[GGA-PBE] PTe₂TiZr, isolated sheet: E_vac − E_F = 4.99 eV
[PW91] CoPd(001) surface (No. 227), 7.5 Å thick layer: E_vac − E_F = 4.57 eV
[GGA-PBE] AlLuMgY(110) surface (No. 216), 5.1 Å thick layer: E_vac − E_F = 3.72 eV
[GGA-PBE] fcc palladium(111) surface, 13.4 Å thick layer: E_vac − E_F = 5.19 eV [experiment: work function = 5.67 eV ((111) face, from a review of measurements)]
[WC] NaFeO2 (R-3m), (11-20) surface, 5.7 Å film: E_vac − E_F = 3.05 eV
[PBE+rVV10L] HfCoNiSi2 (I-4m2), (100) surface, 3.7 Å film: E_vac − E_F = 4.41 eV
[r²SCAN] Cu₄Pt(001) surface (No. 71), 19.5 Å thick layer: E_vac − E_F = 4.42 eV
[GGA-PBEsol] CuBiOTe (P4/nmm), (100) surface, 4.0 Å film: E_vac − E_F = 3.78 eV
[rev-vdW-DF2] Sn2ReWS8, sheet: E_vac − E_F = 5.93 eV
[GGA-PBEsol] ZrWC2 (P-6m2), (11-20) surface, 9.1 Å film: E_vac − E_F = 3.42 eV
[LDA] copper, (0001) surface slab, approximately 14 Å thick, with Ag on the outermost Cu sites (remark: doubtful): E_vac − E_F = 4.99 eV
[GGA-PBE] MnNb₂, (0001) surface slab, around 11 Å thick, {111} surface in the parent cubic setting: E_vac − E_F = 3.43 eV
[GGA-PBE] h-Al₂Ti(010) surface, 6.1 Å thick layer: E_vac − E_F = 4.25 eV
[GGA-PBE] CoCu, (11-20) film, about 7 Å thick, with Ru for the outermost Co: E_vac − E_F = 4.48 eV
[GGA-PBE] Al (Fm-3m), (111) surface, 14.0 Å film: E_vac − E_F = 4.01 eV [experiment: work function = 4.26 eV ((111) face)]
[LDA] graphite (carbon) (No. 194), isolated sheet, number of layers: 5: E_vac − E_F = 4.51 eV [experiment: C (P63/mmc): work function = 4.8 eV (film, 7 layers, Kelvin probe force microscopy in ultra-high vacuum)]
[GGA-PBEsol] AgLiMg₂(110) surface (No. 225), 7.1 Å thick layer: E_vac − E_F = 3.82 eV
[GGA-PBEsol] LiZn(110) surface (No. 221), 8.6 Å thick layer: E_vac − E_F = 3.28 eV
[GGA-PBEsol] CInNbSc(101̄0) surface (No. 186), 8.4 Å thick layer: E_vac − E_F = 2.91 eV
[LDA] MoSi2-type Hf2Cu (I4/mmm), (110) surface, 11.0 Å film: E_vac − E_F = 4.19 eV
[LDA] Al₄CuPt(101) surface (No. 123), 6.7 Å thick layer: E_vac − E_F = 4.38 eV
[GGA-PBEsol] Hf₂N₂Se(101̄1) surface (No. 164), 5.6 Å thick layer: E_vac − E_F = 3.37 eV
[GGA-PBEsol] Au₂Mn(110) surface (No. 139), 7.1 Å thick layer: E_vac − E_F = 4.82 eV
[LDA] SnCuO2 (P4mm), sheet, 3 layers (remark: doubtful): E_vac − E_F = 5.56 eV
[r²SCAN] Hf₂SSe₂Te, Nb_Hf defect (next to 2 S, 2 Se and 2 Te) in a sheet, dopant: Nb, 12.5% (remark: doubtful): E_vac − E_F = 4.98 eV
[LDA] SSeTa (No. 160), isolated sheet, number of layers: 3 (remark: doubtful): E_vac − E_F = 6.06 eV
[GGA-PBE] CoCuSi₄(112̄0) surface (No. 166), 3.8 Å thick layer: E_vac − E_F = 4.52 eV
[GGA-PBEsol] CoFeNiPt(110) surface (No. 25), 8.4 Å thick layer: E_vac − E_F = 5.21 eV
[GGA-PBE] CNNbZr(112̄0) surface (No. 156), 9.4 Å thick layer: E_vac − E_F = 2.96 eV
[GGA-PBEsol] Zr2Ni (I4/mcm), (101) surface, 8.0 Å film: E_vac − E_F = 3.59 eV
[r²SCAN] ordered Zr₁.₅Ti₀.₅N(010) surface (No. 38), 7.7 Å thick layer: E_vac − E_F = 3.33 eV
[revPBE] GeSiW(100) surface (No. 107), 8.2 Å thick layer: E_vac − E_F = 4.72 eV